BLYP gives IrMn (P4/mmm) a net magnetic moment of 0.52 μB per atom.
HSE06@PBE predicts that the (11-20) facet of ferroelectric LiTaO3 (R3c, rhombohedral) (thickness t = 10.3 Å) has an electron affinity of 2.70 eV.
RPBE predicts that HfNbO4 (P-4m2) has a volume of 11.3 Å³ per atom.
DFT-PBE gives the (100) facet of Ge1 Mo1 Si1 (I4mm, tetragonal) (thickness t = 8.2 Å) a mean distance to the nearest neighbour of 2.598 Å, a distance between the film's outermost nuclei of 6.681 Å and a shortest distance between two atoms of 2.531 Å.
r2SCAN+D3(BJ) gives WTe2 (Pmn21) a lattice constant a of 3.503 Å, a lattice constant b of 6.273 Å, a lattice constant c of 14.24 Å, a density of 9.323 g/cm³, a mean distance to the nearest neighbour of 2.743 Å and a mean spacing of the layers of 7.119 Å. As measured, it has a = 3.496, b = 6.282, c = 14.073 Å (orthorhombic Td, earlier experimental lattice parameter, on the paper's own axes) and a density of 9.43 g/cm³ (orthorhombic, 298 K).
DFT-PBE gives the (100) surface of NiPt (C2/m) (8.7 Å film) a net magnetic moment of 0.56 μB per atom.
MACE-MPA-0 (machine-learned potential) gives Al (C2/m, monoclinic) a volume of 16.5 Å³ per atom. Measurements on Al (Fm-3m) find a volume of 16.60 Å³/atom (diffraction).
DFT-PBE gives Al9 Ba1 Fe1 Ni1 (P-6m2, hexagonal) a density of states within about 0.4 eV of the Fermi level of 0.268 states/eV per atom.
r2SCAN+D3(BJ) gives the (0001) surface of MgCuO3 (R-3) (4.6 Å film) a net magnetic moment of 0.20 μB per atom.
DFT-r2SCAN gives C1 Ge2 Sn3 (P3m1, trigonal) (remark: doubtful) a density of states within about 0.4 eV of the Fermi level of 0.119 states/eV per atom.
DFT-PBE gives beta-MnB a net magnetic moment of 0.92 μB per atom. When it is measured, the saturation moment per atom is 0.96 μB (0 K).
DFT-r2SCAN gives the (0001) facet of ilmenite-type ZnTiO3 (R-3, rhombohedral) (thickness t = 18.4 Å) an ionization potential of 6.61 eV.
DFT (LDA) gives N substituting for O (site 1 of 3) in GeSi2O6 (C2) (16.7% N) a net spin moment of the cell of 1 μB and a largest spin moment on one atom of 0.304 μB.
DFT (LDA) gives a slab model of the (110) surface of Ru2 Ta1 Ti1 (film thickness ~9 Å) a density of states within about 0.2 eV of the Fermi level of 0.738 states/eV per atom.
PBE+D3(BJ) predicts that P1 Te2 Ti1 Zr1 (C2/m, monoclinic) has a volume of 22.4 Å³ per atom.
optB88-vdW gives the (10-10) facet of C2 In1 V1 (P63mc, hexagonal) (thickness t = 11.8 Å) a calculated band gap of 0.00 eV.
DFT-PBEsol gives Al4 Cu1 Ni1 W2 (P4/mmm, tetragonal) a density of states within about 0.4 eV of the Fermi level of 0.744 states/eV per atom.
PBE+D3(BJ) predicts that an isolated sheet of Mo1 S6 Ta1 W1 (Cm, monoclinic) (1-layer) has a mean distance to the nearest neighbour of 2.417 Å, a height between the outermost atoms of 3.149 Å, a lattice constant a of 3.222 Å and a lattice constant b of 16.75 Å.
MACE-MPA-0 (machine-learned potential) predicts that L12 CuPt3 (Pm-3m) has an energy of mixing from Pt and Cu in the Fm-3m structure of -103.6 meV/atom.
DFT-PBE predicts that ordered Hf0.5Ti0.5GeO4 (I-4m2, tetragonal) has a volume of 11.3 Å³ per atom.
MACE-MPA-0 (machine-learned potential) gives the (11-20) facet of Ca4 Sb2 Se1 (P-6m2, hexagonal) (thickness t = 12.4 Å) a surface energy of 0.54 J/m².
DFT-r2SCAN gives As at the P position in P1 Ru1 Zr1 (Pnma, orthorhombic) (25% As doping) a lattice constant a of 6.482 Å, a lattice constant b of 3.912 Å, a lattice constant c of 7.371 Å, a mean distance from the doped site to its 9 nearest neighbours of 2.671 Å and a change in volume per atom of 2.047 %.
DFT-PBEsol gives Pd1 Si1 (P213, cubic) a volume of 14.0 Å³ per atom. Measurements on Pd1 Si1 (Pnma) find a volume of 14.51 Å³/atom (diffraction).
DFT-PBEsol predicts that the (10-10) facet of WZ GaAs (thickness t = 17.5 Å) has an ionization potential of 4.90 eV. Experimentally, GaAs (F-43m) has an ionisation energy of 5.56 eV.